rock-salt VC [Fm3̄m, #225] | PBE | c44 186.9 GPa | ν_VRH 0.222 | polycrystalline longitudinal elastic wave velocity vl 10.09 km s⁻¹ | speed of sound (shear waves, polycrystal) 6.028 km s⁻¹ | θD from the mean sound velocity 954.3 K [measured: Poisson's ratio = 0.22 (298 K)]
NbTaB₂ [R3̄m, #166] | MACE-MPA-0 (machine-learned potential) | c44 241.6 GPa | ν_VRH 0.228 | polycrystalline longitudinal elastic wave velocity vl 7.357 km s⁻¹ | speed of sound (shear waves, polycrystal) 4.367 km s⁻¹ | θD from the mean sound velocity 625.4 K
Ga3P2Sb [P3m1] | PET-OMAD-S (machine-learned potential) | c44 32.84 GPa | ν_VRH 0.272 | empirical Vickers hardness estimate 5.367 GPa | polycrystalline longitudinal elastic wave velocity vl 4.861 km s⁻¹ | speed of sound (shear waves, polycrystal) 2.722 km s⁻¹ | θD from the mean sound velocity 318.7 K
CuAu-ordered Ga₂PAs | PET-OMAD-S+D3(BJ) (machine-learned potential) | c44 52.84 GPa | ν_VRH 0.276 | empirical Vickers hardness estimate 6.004 GPa | polycrystalline longitudinal elastic wave velocity vl 5.112 km s⁻¹ | speed of sound (shear waves, polycrystal) 2.845 km s⁻¹ | θD from the mean sound velocity 343.4 K
CdAg₂GeSe₄ [I4̄2m, #121] | PBE | c44 20.11 GPa | ν_VRH 0.358 | polycrystalline longitudinal elastic wave velocity vl 3.479 km s⁻¹ | speed of sound (shear waves, polycrystal) 1.635 km s⁻¹ | θD from the mean sound velocity 182.0 K
rock-salt InSb | PBE | c44 4.63 GPa
Ga₃SbAs₂ [I4̄m2, #119] | PET-OMat-S (machine-learned potential) | c44 42.92 GPa | ν_VRH 0.241 | empirical Vickers hardness estimate 5.018 GPa | polycrystalline longitudinal elastic wave velocity vl 4.349 km s⁻¹ | speed of sound (shear waves, polycrystal) 2.540 km s⁻¹ | θD from the mean sound velocity 283.7 K
Co₂NiNb [P4/mmm, #123] | PET-OMat-S (machine-learned potential) | c44 136.9 GPa | ν_VRH 0.273 | polycrystalline longitudinal elastic wave velocity vl 6.174 km s⁻¹ | speed of sound (shear waves, polycrystal) 3.450 km s⁻¹ | θD from the mean sound velocity 496.8 K
PdPt₂Co₉ [P4/mmm, #123] | EAM (force field) | c44 89.19 GPa
In₃PAs₂ [P3m1, #156] | GFN1-xTB (tight binding) | c44 13.92 GPa | ν_VRH 0.369 | empirical Vickers hardness estimate 2.501 GPa | polycrystalline longitudinal elastic wave velocity vl 3.881 km s⁻¹ | speed of sound (shear waves, polycrystal) 1.770 km s⁻¹ | θD from the mean sound velocity 196.8 K
LaY2N3 [P-3m1] | PBEsol | c44 107.0 GPa | ν_VRH 0.228 | polycrystalline longitudinal elastic wave velocity vl 6.761 km s⁻¹ | speed of sound (shear waves, polycrystal) 4.013 km s⁻¹ | θD from the mean sound velocity 530.7 K
Ge₃Sn [P4̄m2, #115] | GFN1-xTB (tight binding) | c44 33.38 GPa | ν_VRH 0.322 | empirical Vickers hardness estimate 4.203 GPa | polycrystalline longitudinal elastic wave velocity vl 4.449 km s⁻¹ | speed of sound (shear waves, polycrystal) 2.279 km s⁻¹ | θD from the mean sound velocity 256.3 K
ZrVH4 [R-3m] | MACE-MPA-0 (machine-learned potential) | c44 43.16 GPa | ν_VRH 0.352 | polycrystalline longitudinal elastic wave velocity vl 6.358 km s⁻¹ | speed of sound (shear waves, polycrystal) 3.037 km s⁻¹ | θD from the mean sound velocity 510.0 K
Cd₄Hg₂Se₃Te₃ [P3m1, #156] | r2SCAN+D3(BJ) (remark: doubtful) | c44 11.19 GPa | ν_VRH 0.383 | polycrystalline longitudinal elastic wave velocity vl 3.116 km s⁻¹ | speed of sound (shear waves, polycrystal) 1.359 km s⁻¹ | θD from the mean sound velocity 144.6 K
wurtzite AlP [P63mc] | CHGNet 0.3.0 (machine-learned potential) | c44 8.05 GPa | ν_VRH 0.451 | empirical Vickers hardness estimate 1.249 GPa | polycrystalline longitudinal elastic wave velocity vl 6.351 km s⁻¹ | speed of sound (shear waves, polycrystal) 1.896 km s⁻¹ | θD from the mean sound velocity 233.5 K [measured: AlP (F-43m): Debye temperature = 687 K (300 K); AlP (zincblende, F-43m): Knoop hardness = 500 kgf/mm² (300 K)]
VTaC₂ [P4/mmm, #123] | SevenNet-0 (machine-learned potential) | c44 73.76 GPa | ν_VRH 0.354 | polycrystalline longitudinal elastic wave velocity vl 6.726 km s⁻¹ | speed of sound (shear waves, polycrystal) 3.195 km s⁻¹ | θD from the mean sound velocity 492.9 K
AgInAsI [R3m] | SevenNet-l3i5 (machine-learned potential) | c44 8.22 GPa
ScGa2AlO6 [P-6m2] | MACE-MPA-0 (machine-learned potential) | c44 78.68 GPa | ν_VRH 0.350 | polycrystalline longitudinal elastic wave velocity vl 7.253 km s⁻¹ | speed of sound (shear waves, polycrystal) 3.482 km s⁻¹ | θD from the mean sound velocity 525.5 K
LuSiGeNbO₈ [I4̄m2, #119] | SevenNet-l3i5 (machine-learned potential) | c44 81.17 GPa | ν_VRH 0.316 | polycrystalline longitudinal elastic wave velocity vl 7.321 km s⁻¹ | speed of sound (shear waves, polycrystal) 3.796 km s⁻¹ | θD from the mean sound velocity 559.5 K
Fe [Fm-3m] | LDA (remark: doubtful) | c44 279.4 GPa | ν_VRH 0.257 | polycrystalline longitudinal elastic wave velocity vl 7.957 km s⁻¹ | speed of sound (shear waves, polycrystal) 4.551 km s⁻¹ | θD from the mean sound velocity 707.8 K [measured: Fe (Im-3m): longitudinal speed of sound = 6.064 km/s (298 K); Fe (bcc, Im-3m): Poisson's ratio = 0.291; Fe (cubic): transverse speed of sound = 3.23 km/s (0 K); Fe (phase not stated): Debye temperature = 453 K (calorimetric, average over temperature range)]
Mn4GaAlC2 [P-6m2] | MACE-MPA-0 (machine-learned potential) | c44 78.20 GPa | ν_VRH 0.223 | polycrystalline longitudinal elastic wave velocity vl 6.024 km s⁻¹ | speed of sound (shear waves, polycrystal) 3.596 km s⁻¹ | θD from the mean sound velocity 534.2 K
Cd2AsI [P3m1] | PBE | c44 1.99 GPa
SnSi₅ [P3m1, #156] | PBEsol | c44 43.69 GPa | ν_VRH 0.256 | empirical Vickers hardness estimate 6.968 GPa | polycrystalline longitudinal elastic wave velocity vl 6.593 km s⁻¹ | speed of sound (shear waves, polycrystal) 3.778 km s⁻¹ | θD from the mean sound velocity 444.7 K
NbWTa₄C₆ [P3m1, #156] | PET-OMAD-S (machine-learned potential) | c44 199.4 GPa